revM11 predicts that C2H8ZnN2O4Te2 (P2_1/c) (at a pressure of 8 GPa) has a computed smallest direct gap of 8.293 eV.

r2SCAN+D3(BJ) predicts that HfOCl2 (R3m) (at a pressure of 0.5 GPa) has a computed smallest direct gap of 3.393 eV.

r2SCAN gives La2Ti2O5Se2 (I4/mmm) a computed smallest direct gap of 0.588 eV.

r2SCAN+rVV10 predicts that Sn3HfSSe7 (Cm) has a computed smallest direct gap of 0.658 eV.

HSE06 predicts that FrKGaAgCl6 (F-43m) has a computed smallest direct gap of 2.493 eV and a median energy of the optical transitions of 10.49 eV.

HSE06 predicts that Cd2Be3S3Se2 (Imm2) has a computed smallest direct gap of 2.782 eV.

WC predicts that MgZnTiO4 (Cm) has a computed smallest direct gap of 2.435 eV.

HSE06 gives HgBe2Zn2STe4 (P1) a computed smallest direct gap of 2.435 eV.

AM05 gives silver aluminum disulfide (R3m) a computed smallest direct gap of 1.773 eV. In the lab, AgAlS2 (I-42d) shows a band gap of 3.13 eV (single crystal, room-temperature gap).

HSEsol predicts that Ge3Si (Imm2) has a computed smallest direct gap of 0.644 eV.

ωB97X predicts that Ca2GaO3Br (P4/nmm) (at a pressure of 9 GPa) has a computed smallest direct gap of 10.49 eV.

r2SCAN gives Mg6STe5 (P3m1) a computed smallest direct gap of 2.549 eV.

TPSSh gives Rb2KAu3Bi2 (R-3m) a computed smallest direct gap of 1.634 eV.

PBEsol0 gives thortveitite-type magnesium pyroarsenate (C2/m) (uniaxially strained by +1% along [010]) a computed smallest direct gap of 6.023 eV and a median energy of the optical transitions of 13.30 eV.

HSE06+D3 predicts that CClN (P4/nmm) has a computed smallest direct gap of 7.577 eV.

HSE06 gives SrMoS4 (I4_1/amd) (biaxially strained by +4.5% in the (001) plane) a computed smallest direct gap of 2.099 eV, a hole mass (harmonic mean over directions) of 1.918 m_e, an energy relative to the unstrained cell of 10.88 meV/atom and a mean in-plane stress, positive in tension of 1.213 GPa.

r2SCAN gives Hg3Zn2S5 (R3m) (biaxially strained by +2% in the (11-20) plane) a computed smallest direct gap of 0.209 eV.

rev-vdW-DF2 gives mercury(II) cyanamide (P2_1/c) (biaxially strained by -1.5% in the (001) plane) a computed smallest direct gap of 2.095 eV.

GW (G0W0 from LDA) predicts that α-cesium lead trichloride (biaxially strained by -1% in the (001) plane) has a computed smallest direct gap of 3.014 eV.

LAK predicts that InAl5SbAs5 (P3m1) (at a pressure of 4 GPa) has a computed smallest direct gap of 1.300 eV.

HSE06 predicts that chalcopyrite-type CuPN2 (biaxially strained by -2.4% in the (001) plane) has a computed smallest direct gap of 3.766 eV, a median energy of the optical transitions of 10.25 eV, an energy relative to the unstrained cell of 10.45 meV/atom and a mean in-plane stress, positive in tension of -7.290 GPa.

mBEEF predicts that C34H20F4O2 (P-1) (at a pressure of 3 GPa) has a computed smallest direct gap of 1.106 eV.

mTASK gives YAgSSe (P21) (at 6 GPa) a computed smallest direct gap of 1.963 eV.

HSE06+D3 gives CdI2-type silicon disulfide (P-3m1) (under +6.75% shear between [0001] and [11-20]) a computed smallest direct gap of 2.840 eV, a hole mass (harmonic mean over directions) of 0.494 m_e, an energy relative to the unstrained cell of 1.569 meV/atom and a shear stress of 0.412 GPa.

revM11 gives MgZn3Hg2Te6 (C2) a computed smallest direct gap of 5.545 eV.

LDA predicts that PbCd4Se5 (Imm2) has a computed smallest direct gap of 1.280 eV.

r2SCAN predicts that NaLiMoO4 (I-4) has a computed smallest direct gap of 5.074 eV.

r2SCAN predicts that 51R-silicon carbide has a computed smallest direct gap of 3.531 eV. Measurements on SiC (3C, F-43m) find a smallest direct gap of 6.0 eV (298 K).

HSE06 predicts that Zn2LuSbO6 (C2/m) has a computed smallest direct gap of 3.535 eV and a median energy of the optical transitions of 10.76 eV.

LAK gives Li5NBr2 (Immm) a computed smallest direct gap of 2.975 eV.

MN12-SX gives As2SSe2 (C2/m) a computed smallest direct gap of 1.451 eV, a hole mass (harmonic mean over directions) of 0.476 m_e and a median energy of the optical transitions of 3.738 eV.

GW (G0W0 from PBEsol) gives RbLiPbF6 (P312) (fixed RbLiGeF6 cell) a computed smallest direct gap of 7.233 eV.